Within r2SCAN+rVV10, LiYTeS (space group P3m1) is found to have a calculated lowest direct bandgap of 2.81 eV. monoclinic K<sub>2</sub>Nb<sub>4</sub>O<sub>11</sub> (space group C2/c) was studied in r²SCAN, where its mass density equals 4.91 g/cm3 and its cohesive energy equals 6.29 eV atom⁻¹. Within r2SCAN+rVV10, hexagonal MoMnIr<sub>6</sub> (space group P-6m2) is found to have a calculated electronic band gap of 0.0 eV. Within r²SCAN, orthorhombic HfGe<sub>2</sub>N<sub>4</sub> (space group Pbam) is found to have a mass density of 7.41 g/cm3, an E<sub>compound</sub> − E<sub>competing</sub> phases of 56 meV atom⁻¹ and a cohesive energy of 5.43 eV atom⁻¹. Within PBEsol+DMFT at 600 K with a fixed double counting, Mn3Ge7 (space group Im-3m) (double counting: fixed, bands: pbesol, kelvin: 600) is found to have a relative DMFT spectral weight of the magnetic ions at the poorer gap edge (taken as 0 for no gap or a gap set by a wide band) of 0.00 %. Within diffusion Monte Carlo on cohesion (with LDA's fixed nodes, against r2SCAN), monoclinic Cs<sub>4</sub>(CN)I<sub>3</sub> (space group Cm) is found to have a ΔE<sub>coh</sub> (DMC − DFT) of 0.13 eV atom⁻¹. Experimentally, LiNiPO4 (Pnma) has an optical gap of 5.1 eV (powder, main absorption edge in diffuse reflectance). olivine LiNiPO<sub>4</sub> was studied in HSE06, where its calculated electronic band gap equals 5.5 eV. Within r²SCAN, La2AlWN5 (space group Cc) is found to have a formation energy of -1.3 eV atom⁻¹. tetragonal Ba<sub>3</sub>Sn<sub>2</sub> (space group P4<sub>3</sub>2<sub>1</sub>2) was studied in r²SCAN, where its cell volume per atom equals 40 Å³/atom. In the lab, CrB2 (P6/mmm) shows a density of 5.22 g/cm³ (pycnometry). orthorhombic CrB<sub>2</sub> (space group Cmmm) was studied in r²SCAN, where its mass density equals 5.24 g/cm3, its E<sub>compound</sub> − E<sub>competing</sub> phases equals -7 meV atom⁻¹, its cohesive energy equals 5.64 eV atom⁻¹ and its total density of states (TDOS) at E<sub>F</sub> equals 0.29 per eV per atom. MgCdSi (space group P3) was studied in r²SCAN, where its mass density equals 4.29 g/cm3, its E<sub>compound</sub> − E<sub>competing</sub> phases equals 115 meV atom⁻¹, its cohesive energy equals 2.47 eV atom⁻¹ and its total density of states (TDOS) at E<sub>F</sub> equals 0.14 per eV per atom. orthorhombic Co<sub>3</sub>Rh<sub>5</sub> (space group Amm2) was studied in r²SCAN, where its net magnetic moment μ equals 1.2 μB/atom. Within r²SCAN, Ca3TiOS4 (space group P-1) is found to have a calculated electronic band gap of 0.5 eV. tetragonal LuCo(001) (space group I4<sub>1</sub>/amd) was studied in r²SCAN, where its electron work function equals 2.7 eV. Within r²SCAN, NaMg4 (space group P-3) is found to have a mass density of 1.59 g/cm3, an E<sub>compound</sub> − E<sub>competing</sub> phases of 20 meV atom⁻¹, a cohesive energy of 1.56 eV atom⁻¹ and a total density of states (TDOS) at E<sub>F</sub> of 0.39 per eV per atom. Within the RPA on two polymorphs, cubic SrF2 (space group Fm-3m) is found to have a random-phase approximation (RPA) correction to the energy with respect to the initial structure of 0.0 meV atom⁻¹ and a RPA energy relative to the starting structure of 0.0 meV atom⁻¹.